Formula; Symmetry; Method; Remark; Result; experiment
L21 Cu₂MnAl; -; DFT (r2SCAN); -; "maximum local magnetic moment 3.74 μB; μ_0M 0.86 T; magnitude of the spin polarization at the Fermi level 9 %; energy gain of the FM state over the most stable alternative spin configuration 95 meV per magnetic atom"; ordered moment 3.7 μB (for Mn, 77 K, neutron diffraction), saturation magnetisation 0.912 T (low temperature, T to 0 K)
NaV₂O₄; Pmmn; hybrid DFT (HSE06); the magnetic order is undecided; "maximum local magnetic moment 1.46 μB; μ_0M 0.42 T; energy gain of the FM state over the most stable alternative spin configuration 0.0 meV per magnetic atom"; -